Calculated properties

C4H3BrN2 (space group P2_1/c), 2 GPa
functional: MS-B86bl
m_h* (harmonic average over directions): 1.652 m_0

HfTi2Cr2N5 (space group R3m), biaxially strained by +2.4% in the (0001) plane, cell otherwise fixed
functional: r2SCAN
theoretical E_g: 0.0 eV

Zn2Si2PSb2As (space group C2), +1.5% biaxial strain in the (001) plane
functional: r2SCAN
theoretical E_g: 0.6 eV

LaMnNP (space group P4/nmm), +1.5% (001) biaxial strain
functional: PBEsol
net magnetization: 0.3 Bohr magnetons per atom

MoNi2 (space group P6/mmm)
functional: LDA
remark: doubtful: it includes the strain energy of another functional's geometry
formation energy per atom: -0.1 eV/atom

NbW3S7Se (space group P3m1)
functional: r2SCAN
remark: doubtful: it includes the strain energy of another functional's geometry
formation energy per atom: -1.0 eV/atom

diamond-cubic Ge (space group Fd-3m)
functional: PBEsol+SOC
N(E) within ~0.2 eV of E_F: 0.023 states/eV per atom

K2TlBr3 (space group Immm)
functional: HSE06
theoretical E_g: 4.5 eV

BeAg2SiTe3S (space group P1)
functional: PBEsol
remark: doubtful
CBM effective mass: 0.30 m_0

ordered Si0.5Ge0.375Sn0.125 (space group Cmm2)
functional: HSE06
remark: doubtful
Im(ñ) at 589 nm: 0.295

4Hb-tantalum disulfide, +1% (0001) biaxial strain
functional: rev-vdW-DF2
mean atomic volume: 19 Å³ per atom
observed: unstrained TaS2 (Fmm2): volume = 35.06 Å³/atom (diffraction)

Ca4Co3Ir3Pb2 (space group R-3m), +3% biaxial strain in the (0001) plane
functional: PBEsol+SOC
net magnetization: 0.3 Bohr magnetons per atom

TaWNiAl5 (space group Pmm2)
functional: MACE-MPA-0 (machine-learned potential)
remark: without LO-TO splitting
maximum zone-center phonon frequency (no LO-TO splitting): 386 1/cm

Ge8H19AlCl2N2 (space group P2_1)
functional: DD-RSH-CAM+SOC
theoretical E_g: 5.8 eV

Ge2Si7C3 (space group Cm)
functional: PET-MAD-S 1.6 (machine-learned potential)
formation energy per atom: 0.3 eV/atom

ordered In0.5Ga0.5As0.25Sb0.75 (space group P4mm)
functional: r2SCAN
theoretical E_g: 0.0 eV

nickel (space group R-3m)
functional: r2SCAN
elastic constant C12: 154.9 GPa
elastic constant C13: 116.7 GPa
elastic constant C33: 395.3 GPa
elastic constant C44: 82.84 GPa
maximum spin magnetic moment on a single atom: 0.799 μ_B
Voigt-Reuss-Hill Poisson ratio ν_VRH: 0.291
observed: Ni (Fm-3m): ordered moment = 0.62 μB (for Ni, neutron scattering), Poisson's ratio = 0.31 (293 K)

BeMg3S2Se2 (space group R3m)
functional: GW (G₀W₀@r2SCAN)
theoretical E_g: 4.5 eV

TiTa2NiAl8 (space group Pmm2)
functional: r2SCAN
N(E) within ~0.4 eV of E_F: 0.449 states/eV per atom

Ta6FeSb2 (space group P-62m)
functional: HSE06
N(E) within ~0.2 eV of E_F: 0.433 states/eV per atom

HfZr2S5Te (space group P1), +2% (001) biaxial strain
functional: r2SCAN+D3(BJ)
m_h* (harmonic average over directions): 0.800 m_0
strain-induced change in total energy: 8.700 meV atom⁻¹
average in-plane stress (tensile positive): 2.791 GPa

Zr2VCo2Cu (space group P1)
functional: PET-OMat-S (machine-learned potential)
mean atomic volume: 15 Å³ per atom

NdAuIn3 (space group I4mm)
functional: PET-OMat-S (machine-learned potential)
formation energy per atom: -0.4 eV/atom

Ti4GaC2O (space group P-6m2)
functional: HSEsol
theoretical E_g: 0.0 eV

Na2SrSe2 (space group P-3m1)
functional: HSE03
theoretical E_g: 3.2 eV

C14H14N4O6 (space group P-1), 3 GPa
functional: rVV10
mean atomic volume: 8 Å³ per atom
observed: C14H14N4O6 (P-1) at ambient pressure: volume = 9.08 Å³/atom (100 K, diffraction)

ordered Mg0.25Zn0.75S0.25Te0.75 (space group Amm2), -1% uniaxial deformation along [100]
functional: GW (G₀W₀@PBE)
theoretical E_g^dir: 1.326 eV

ordered Sn0.5Ge0.5Se (space group P4/mmm)
functional: HSE06
remark: doubtful: it includes the strain energy of another functional's geometry
ΔE vs. R-3m order: 9.016 meV atom⁻¹

ordered Sb2Se0.5Te2.5 (space group Imm2), 3 GPa
functional: HSE06
N(E) within ~0.2 eV of E_F: 0.538 states/eV per atom

MgGa2Te4 (space group Ama2)
functional: HSE12
strong-absorption edge at α = 10 × 10⁴ cm⁻¹: 2.598 eV
power reflection coefficient at 589 nm: 26.23 %
refractive index at a wavelength of 589 nm: 3.094
Im(ñ) at 589 nm: 0.127
refractive index at a wavelength of 193 nm: 2.026
Im(ñ) at 193 nm: 2.418

MnPd6In (space group P4/mmm)
functional: MS2
net magnetization: 0.6 Bohr magnetons per atom

LaLu2Ni4Zn2 (space group C2/m)
functional: r2SCAN
ρ_calc: 9.006 g cm⁻³
mean nearest-neighbor separation: 2.534 Å
cell parameter a: 9.616 Å
unit-cell edge length b: 4.108 Å
lattice constant c: 8.036 Å
conventional unit-cell parameter β: 97.02 deg